Benchmark for CrO2F2 (P21/c)

### Volume
| source | value | notes |
|---|---|---|
| expt. | 12.49 Å³/atom | 153 K, diffraction |
| r²SCAN+rVV10 | 12.22 Å³/atom | calculated |